manganese chromium oxide Mn<sub>5</sub>CrO<sub>8</sub> (space group C2/m), temp. 300 K; r²SCAN+U; lattice thermal conductivity along the a axis: 12 W/mK; lattice thermal conductivity along the b axis: 13 W/mK; lattice thermal conductivity κ<sub>l</sub> in the c direction: 14 W/mK
Ba2PN3 (space group P-1); r²SCAN; per-axis rms displacement of Ba atoms from equilibrium at 0 K: 0.039 Å; per-axis rms displacement of P atoms from equilibrium at 0 K: 0.042 Å; per-axis rms displacement of N atoms from equilibrium at 0 K: 0.062 Å
antifluorite K<sub>2</sub>Se (space group Fm-3m); r²SCAN+rVV10 and r²SCAN; Fröhlich α (electrons): 2.06; electron-polaron binding energy E<sub>b</sub>: 46 meV; polaron effective mass m*<sub>p</sub> (electron): 0.49 mₑ; Fröhlich coupling constant α for holes: 10.9; ⟨ħω_LO⟩: 21 meV
Bi2CuO4 (space group I4cm); r²SCAN and HSE06; electronic dielectric constant: 5.34; ionic dielectric constant: 6.95; refraction index: 2.31; optical anisotropy Δn: 0.019; normal-incidence reflectance below the band gap: 0.157; electronic polarizability: 15.3 Å³ per formula unit
stibnite Sb<sub>2</sub>S<sub>3</sub> (space group Pnma); HSE06+SOC; intrinsic a-axis thermopower at 900 K: 286 μV/K; intrinsic b-axis thermopower at 900 K: -705 μV/K; Seebeck tensor component S<sub>cc</sub> at 900 K without doping: 17 μV/K
β-GaS (space group P6<sub>3</sub>/mmc); r²SCAN and r²SCAN+rVV10; static relative permittivity: 8.1; vs experiment: static permittivity = 8.63 (average over crystal directions)
Ag<sub>3</sub>GeSe<sub>2</sub>S<sub>2</sub> (space group C2), temp. 300 K; r²SCAN; wavenumber below which modes carry 50% of the heat in a polycrystal with 100 nm grains: 25 cm⁻¹; wavenumber below which modes carry 90% of the heat in a polycrystal with 100 nm grains: 65 cm⁻¹
tungsten chloride WCl<sub>3</sub> (space group P1); r²SCAN+U+rVV10 (remark: without LO-TO splitting); maximum zone-center phonon frequency (no LO-TO splitting): 362 cm⁻¹